First-principles data

| compound | space group | case | functional | remark | mean atomic volume [Å3/atom] | observed |
|---|---|---|---|---|---|---|
| monoclinic Ir2SiGeP2 | #6 | 2/2 superlattice | r²SCAN | - | 15.6 | - |
| orthorhombic silicon(IV) sulfide | #72 | - | PET-OMAD-S+D3(BJ) (machine-learned potential) | doubtful: it relaxed to a cell whose proportions differ from the given one's by over 8% | 22.2 | volume 24.65 Å³/atom (diffraction) |
| orthorhombic AgGaSeS | #25 | 3/3 superlattice | HSE06 | - | 23.3 | - |
| monoclinic Ir4In3Pb3 | #13 | 2/2 superlattice | r²SCAN | - | 20.7 | - |
| W2Co5Ir5 | Pmmm | 1 + 1 superlattice | PBEsol | - | 12.7 | - |
| hexagonal aluminium antimonide (AlSb) | #194 | - | r²SCAN | - | 23.4 | AlSb (F-43m): volume 28.86 Å³/atom (diffraction) |
| monoclinic Hf2IrPdSi2 | #14 | 2/2 superlattice | r²SCAN | - | 15.8 | - |
| TiCo2CuAlGa | Pmc21 | 2 + 2 superlattice | PET-OMat-S (machine-learned potential) | - | 12.8 | - |
| hexagonal CrMoP2 | #187 | 4/4 superlattice | r²SCAN | - | 13.4 | - |
| rhombohedral tantalum disulphide (TaS2) | #166 | - | r²SCAN+D3(BJ) | - | 19.7 | TaS2 (Fmm2): volume 35.06 Å³/atom (diffraction) |
| In2N | P63mc | - | PET-OMat-S (machine-learned potential) | - | 18.2 | - |
| In2SeS | P4/mmm | 1 + 1 superlattice | r²SCAN | - | 23.8 | - |
| monoclinic Ti2TaMoCu2 | #11 | 2/2 superlattice | HSE06 | - | 15.1 | - |
| B2 PdCu | Pm-3m | - | rev-vdW-DF2 | - | 13.3 | volume 13.34 Å³/atom (diffraction) |
| MoWFe2Pt4 | P4/mmm | 1 + 1 superlattice | PBEsol | - | 14.2 | - |
| monoclinic Si2Ge2N4SO | #8 | 2/2 superlattice | r²SCAN | - | 13.4 | - |
| monoclinic Ca2ZrPbO6 | #12 | - | PBEsol | - | 13.4 | - |
| tetragonal BaAu2Al2 | #129 | - | rSCAN | - | 22.7 | - |
| TiTaRuCo3 | R3m | - | r²SCAN | - | 12.9 | - |
| marcasite-type ruthenium dinitride | - | - | PET-OMat-S (machine-learned potential) | - | 9.1 | - |
| tetragonal Pt2Pd2SiGe | #99 | 1/1 superlattice | r²SCAN | - | 15.5 | - |
| orthorhombic Nb5V5Pd2 | #47 | 1/1 superlattice | PET-OMAD-S (machine-learned potential) | - | 15.3 | - |
| orthorhombic Ag2In | #63 | - | HSE06 | - | 19.2 | - |
| orthorhombic TaNi | #51 | - | vdW-DF3-opt2 | - | 14.0 | - |
| Cd2Ti4SiC | P2/c | 2 + 2 superlattice | r²SCAN | - | 17.0 | - |
| monoclinic Y2SnGe | #12 | 4/4 superlattice | r²SCAN | - | 25.1 | - |
| orthorhombic AlInB4 | #47 | 1/1 superlattice | PBEsol+SOC | - | 10.0 | - |
| Ti2Ge | I4/mcm | - | LDA | - | 15.4 | - |
| orthorhombic Cs2BaSrSb2 | #49 | 1/1 superlattice | r²SCAN | - | 50.9 | - |
| AlInSe2 | Pmmn | 2 + 2 superlattice | PBEsol | - | 23.3 | - |
| trigonal NbPtSe3Te | #156 | - | rVV10 | - | 24.1 | - |
| monoclinic Ca2ZnCdP2 | #10 | 2/2 superlattice | PET-OMat-S (machine-learned potential) | - | 23.2 | - |